Computed values

| Compound | Space group | System | experiment | Functional | Remark | Result |
|---|---|---|---|---|---|---|
| tetragonal MnBaSb | P4/nmm, #129 | - | - | HSE | not the ground state; without LO-TO splitting | highest zone-center phonon 160 cm-1 |
| orthorhombic MoNbHf | Imma, #74 | - | - | GGA-PBEsol | - | resistivity at 300 K 20.1 μΩ cm |
| tetragonal Al4TiAg3 | P4/mmm, #123 | on the lattice of Ag3CoAl4 | - | r²SCAN | - | density of states within about 0.2 eV of the Fermi level 0.257 states/eV per atom |
| tetragonal BiAg3Te4 | I4/mmm, #139 | - | - | GGA-PBEsol | without LO-TO splitting | highest zone-center phonon 141 cm-1 |
| wurtzite beryllium oxide | - | +1% biaxial strain in the (10-10) plane | unstrained BeO (wurtzite, P63mc): band gap = 10.63 eV (77 K, direct) | WC | - | calculated smallest direct gap 7.216 eV |
| trigonal barium metatantalate | P-31m, #162 | - | - | HSE06+BSE | - | binding energy of the lowest direct exciton 1.156 eV; energy of the lowest bright exciton 4.925 eV; refractive index at 589 nm with excitons 2.085 |
| tetragonal Ag5YSb | P4/mmm, #123 | - | - | sX-LDA | - | calculated band gap 0.00 eV |
| monoclinic AuTlI2 | C2/m, #12 | -0.5% uniaxial strain along [001] | - | DD-r2SCANH | - | calculated band gap 2.96 eV |
| LuIn6GaN8 | P3m1 | - | - | r²SCAN | - | volume 15.2 Å³/atom |
| cubic InFe3 | Pm-3m, #221 | - | - | MACE-MPA-0 (machine-learned potential) | without LO-TO splitting | highest zone-center phonon 218 cm-1 |
| tetragonal PdHf2Sb3 | P-4m2, #115 | - | - | HISS | - | volume 21.9 Å³/atom |
| monoclinic Au4Ta | C2/m, #12 | - | - | HISS | - | volume 17.1 Å³/atom |
| rhombohedral C3Si5Ge8 | R3m, #160 | - | - | GGA-PBEsol | - | formation energy 0.44 eV/atom |
| monoclinic Zn7S4TeSe2 | Cm, #8 | - | - | HSE | - | mean distance from the Zn site to its 4 nearest neighbours 2.430 Å |
| rhombohedral ordered MgSe0.5Te0.5 | R3m, #160 | -2.4% biaxial strain in the (0001) plane | - | vdW-DF-cx | - | energy relative to the unstrained cell 8.090 meV/atom; mean in-plane stress, positive in tension -1.797 GPa |
| tetragonal Ba2Cs2AsSb | P4mm, #99 | at 1 GPa | - | GGA-PBEsol | - | lowest optical phonon at the zone centre (negative if imaginary) 25.20 cm⁻¹ |
| LaPdSi | I41md | - | - | MACE-MPA-0 (machine-learned potential) | - | lowest optical phonon at the zone centre (negative if imaginary) 63.13 cm⁻¹ |
| tetragonal ordered Sn0.5Ge3.5C | I-4m2, #119 | +2% biaxial strain in the (100) plane | - | vdW-DF3-opt1 | - | volume 19.6 Å³/atom |
| tetragonal CdGe4Te5 | I4/mmm, #139 | - | - | r²SCAN | without LO-TO splitting | highest zone-center phonon 138 cm-1 |
| rhombohedral La4Ca3O9 | R32, #155 | - | - | r²SCAN | doubtful | hole mass (harmonic mean over directions) 2.908 m_e |
| GaScIn2N4 | Cm | +2% biaxial strain in the (100) plane | - | r²SCAN | without LO-TO splitting | highest zone-center phonon 596 cm-1 |
| tetragonal ordered AuBr0.5I0.5 | P-421m, #113 | - | - | r²SCAN | doubtful | electron effective mass 0.58 m_e |
| tetragonal Be2BaP2 | I4/mmm, #139 | - | - | HSE12 | - | calculated band gap 1.07 eV |
| cubic iron monosilicide | Pm-3m, #221 | at 9 GPa | FeSi (B20 cubic chiral, P213) at ambient pressure: band gap = 0.06 eV (single crystal, electrical resistivity) | AM05 | - | calculated band gap 0.00 eV |
| hexagonal Zr2NTe | P63/mmc, #194 | - | - | PET-MAD-S 1.6 (machine-learned potential) | - | bulk modulus 134 GPa |
| tetragonal RbCsBr2F2 | I4mm, #107 | at 1 GPa | - | B3LYP+SOC | - | calculated band gap 3.83 eV |
| SrMg5As4 | P-3m1 | - | - | B3PW91 | - | calculated band gap 2.10 eV |
| rhombohedral ordered W0.5Mo0.5O3 | R3m, #160 | +2% uniaxial strain along [0001] | - | HSE | - | lowest optical phonon at the zone centre (negative if imaginary) 28.78 cm⁻¹ |
| monoclinic AgCuS | C2/m, #12 | - | AgCuS (Pmc21): volume = 17.63 Å³/atom (120 K, diffraction) | vdW-DF-C09 | - | volume 15.5 Å³/atom |
| orthorhombic GaZnHfMg | Pmmm, #47 | - | - | PET-OMat-S (machine-learned potential) | - | formation energy -0.27 eV/atom |
| tetragonal NbTa2 | I4/mmm, #139 | - | - | WC | - | volume 17.7 Å³/atom |
| orthorhombic Ca4NBiTe | Cmcm, #63 | - | - | r2SCAN+rVV10 | - | formation energy -1.42 eV/atom |